We ran DFT (LDA) on Al2CoRu in P2_1, No. 4 (-1.5% biaxial strain in the (100) plane) and found that its lattice constant a is 4.714 Å, its b-axis length is 4.556 Å, its cell length c is 4.593 Å, its theoretical density is 7.203 g/cc, its average distance from each atom to its closest neighbor is 2.374 Å and its shortest bond length from Ru to its first coordination sphere is 2.422 Å.
We ran DFT-r2SCAN on GdSb in I4/mmm, No. 139 and found that its magnetic moment per atom is 0.00 μB per atom.
We ran DFT-PBEsol on TiGe2O6 in C2 (+3% uniaxial strain along [001]) and found that its calculated band gap E_g is 4.11 eV.
When LuMnNi4In2 in R-3m (+1.6% biaxial strain in the (0001) plane, other dimensions held) is calculated with PET-OMat-S (machine-learned potential), the strain energy per atom is 6.583 meV atom⁻¹ and the average in-plane stress (σ_xx + σ_yy)/2 (tensile > 0) is 4.169 GPa.
When beta-Si3N4 in P63/m (started as P63/m) is calculated with DFT (LDA), the total energy with respect to the I-43d structure is -77.42 meV atom⁻¹.
When SiO2 (P42/mnm) is measured, the optical gap is 8.75 eV (single crystal, 290 K, optical absorption threshold). We ran DFT-PBE on alpha-cristobalite SiO2 in P41212 and found that its calculated lowest direct band-gap energy E_dir is 6.003 eV.
We ran DFT-PBE on HfGeSi2O8 in Pmmm, No. 47 and found that its volume is 9.8 A^3/atom.
In experiments on unstrained Te (P3121), the volume is 33.94 Å³/atom (diffraction). We ran PET-MAD-S 1.6 (machine-learned potential) on trigonal Te (-1% biaxial strain in the (0001) plane) and found that its volume is 36.1 A^3/atom.
When ZnCd2SSe2 in Cm, No. 8 (+2% biaxial strain in the (100) plane, other dimensions held) is calculated with DFT (LDA), the calculated lowest direct band-gap energy E_dir is 0.450 eV.
We ran PBE+D3(BJ) on Pt3TeSe5 in P3m1, No. 156 (+4.5% biaxial strain in the (0001) plane, other dimensions held) (remark: doubtful: the average over energy may be far from the value at the Fermi level itself, and can even change the other way) and found that its mean density of states in a window of roughly ±0.2 eV centred on E_F is 0.306 states/eV per atom.
We ran DFT-PBEsol on Ti2PbSrO6 in Imm2, No. 44 (on the lattice of BaSrTi2O6) and found that its conduction-band effective mass is 0.72 m_0.
We ran MS2 on HfZr2SiO8 in C2/m (-3% uniaxial strain along [100]) and found that its calculated lowest direct band-gap energy E_dir is 2.953 eV.
When Zn2Ag2LaNa in Cm, No. 8 (-1.6% uniaxial strain along [010]) is calculated with DFT-PBE, the volume is 22.4 A^3/atom.
When NbTi2TaO8 in Pmmm, No. 47 is calculated with BLYP, the magnetic moment per atom is 0.09 μB per atom.
When Zn3Zr in Pm-3m, No. 221 is calculated with WC, the mean density of states in a window of roughly ±0.2 eV centred on E_F is 0.655 states/eV per atom, the average electron speed at the Fermi level is 4.210 10⁵ m/s, the VRH shear modulus G is 50.93 GPa, the E_VRH is 132.2 GPa, the elastic stiffness coefficient c11 is 145.2 GPa and the elastic stiffness coefficient c12 is 90.72 GPa.
We ran SevenNet-l3i5 (machine-learned potential) on Zn4PdPt3 in Pmm2, No. 25 (+2.25% biaxial strain in the (001) plane, other dimensions held) and found that its strain energy per atom is 14.61 meV atom⁻¹ and its average in-plane stress (σ_xx + σ_yy)/2 (tensile > 0) is 6.559 GPa.